DFT results

1. Ta2GaGe in #160: PET-OMAD-S (machine-learned potential) (remark: without LO-TO splitting) highest zone-center phonon frequency 260 cm⁻¹
2. PtCu2 in #164: CHGNet 0.3.0 (machine-learned potential) (remark: without LO-TO splitting) highest zone-center phonon frequency 211 cm⁻¹
3. Co4Si in #87, -1.5% uniaxial strain along [001], other dimensions held: MACE-MPA-0 (machine-learned potential) (remark: without LO-TO splitting) highest zone-center phonon frequency 277 cm⁻¹
4. AgCd2AlSe4 in #121: PET-OMAD-S (machine-learned potential) (remark: without LO-TO splitting) highest zone-center phonon frequency 339 cm⁻¹
5. Zr2CoSi2 in #12: PBEsol (remark: without LO-TO splitting) highest zone-center phonon frequency 426 cm⁻¹
6. fluorite-type CrO2: WC (remark: without LO-TO splitting) highest zone-center phonon frequency 610 cm⁻¹ [measured: CrO2 (P42/mnm): highest zone-centre phonon 682 cm⁻¹ (polarized Raman spectroscopy)]
7. LaBiAl2O6 in Imm2, +3% uniaxial strain along [100], other dimensions held: PBEsol (remark: without LO-TO splitting) highest zone-center phonon frequency 703 cm⁻¹
8. Zr2PdAs3 in #115: r2SCAN (remark: without LO-TO splitting) highest zone-center phonon frequency 229 cm⁻¹
9. Y4Au3Li in #123: PET-OMat-S (machine-learned potential) (remark: without LO-TO splitting) highest zone-center phonon frequency 318 cm⁻¹
10. CdGaSbSe in #160: PBEsol (remark: without LO-TO splitting) highest zone-center phonon frequency 223 cm⁻¹
11. Ag3Bi in #59, on the lattice of Ag3Sb: MACE-MPA-0 (machine-learned potential) (remark: without LO-TO splitting) highest zone-center phonon frequency 129 cm⁻¹
12. CsNbCl6 in #148, at 2 GPa: PBEsol (remark: without LO-TO splitting) highest zone-center phonon frequency 371 cm⁻¹
13. BaPdInAl2 in #107: HSE06 (remark: without LO-TO splitting) highest zone-center phonon frequency 234 cm⁻¹
14. Ga2PSb in R3m, +1.2% biaxial strain in the (0001) plane: PBEsol (remark: without LO-TO splitting) highest zone-center phonon frequency 348 cm⁻¹
15. Sr2CrSbO6 in C2/m: PET-OMat-S (machine-learned potential) (remark: without LO-TO splitting) highest zone-center phonon frequency 737 cm⁻¹
16. VPbO2 in #166, +1% uniaxial strain along [11-20]: PBEsol (remark: without LO-TO splitting) highest zone-center phonon frequency 479 cm⁻¹